Calculated properties

Formula	Symmetry	System	lab value	Theory	Remark	V/N [A^3/atom]
KNp₂Te₆ (potassium neptunium telluride)	Immm	under biaxial strain of +3% in the (001) plane	-	MACE-MPA-0 (machine-learned potential)	-	35.6
TlCu₃Se₂ (thallium copper selenide)	C2/m	-	-	r²SCAN	-	19.7
Ca₃In₂O₆ (calcium indium oxide)	I4/mmm	pressurized to 6 GPa	-	PET-MAD-S 1.6 (machine-learned potential)	-	13.8
O	I4/mmm	pressurized to 6 GPa	-	optB88-vdW	-	9.4
CH₃N₃O₂Se	P1̄	-	-	r2SCAN+D3(BJ)	-	11.6
Pb₃Hg₂S₃Te₂	I4̄m2	-	-	r²SCAN	-	35.8
YAgSe₂ (yttrium silver selenide)	C2/m	under biaxial strain of -3% in the (100) plane	-	PET-MAD-S 1.6 (machine-learned potential)	-	25.2
C₆H₅IN₂	P1̄	-	-	r2SCAN+D4	-	13.4
ordered Ba₀.₅Sr₀.₅Co₂O₄	P3̄1m	-	-	PBEsol	not the ground state; doubtful	13.6
ordered PtSe₁.₂Te₀.₈	P3̄m1	+0.75% [11̄00] uniaxial strain	-	rVV10	-	23.6
C₅H₅FBrN	P2₁/m	pressurized to 3 GPa	-	r2SCAN+D4	-	10.2
Rh₂CoPtAl₄ intermetallic	R3̄m	under biaxial strain of +1% in the (0001) plane	-	PBEsol	-	13.2
Ti₆CoGa₂ intermetallic	P6̄2m	-	-	PBEsol	-	15.4
CrNiF₆ (chromium nickel fluoride)	R3̄	-	-	HSE06	-	12.3
SOI₂	P2₁/c	pressurized to 1 GPa	-	r2SCAN+D3(BJ)	-	28.3
rhombohedral Bi₂Se₃	-	-	volume 28.38 Å³/atom (diffraction)	rev-vdW-DF2	-	29.0
Ti2HfS4Se2	Cm	at 2 GPa	-	rev-vdW-DF2	-	19.8
Sr3LaAg4	R-3m	-	-	r²SCAN	-	29.0
Ta₄CoCu₃Al₄ intermetallic	Amm2	pressurized to 5 GPa	-	MACE-MPA-0 (machine-learned potential)	-	14.1
ordered In₀.₅Al₀.₅P₀.₅As₀.₅	P3m1	-	-	PBEsol	-	24.0
ordered Mg₀.₅Hg₀.₅S₀.₂₅Se₀.₇₅	R3m	-1.5% [11̄00] uniaxial strain	-	HSE06	-	26.8
A15 Cr₃Pt	Pm3̄n	under biaxial strain of +2.25% in the (111) plane	unstrained Cr3Pt (Pm-3n): volume 13.08 Å³/atom (diffraction)	r²SCAN	-	12.6
ordered Sn₂HgS₁.₅Te₁.₅	Pm	pressurized to 1 GPa	-	PET-OMAD-S (machine-learned potential)	-	27.9
Pt₂CoRu₅Al₈ intermetallic	I4/mmm	under biaxial strain of +1% in the (100) plane	-	r²SCAN	-	13.4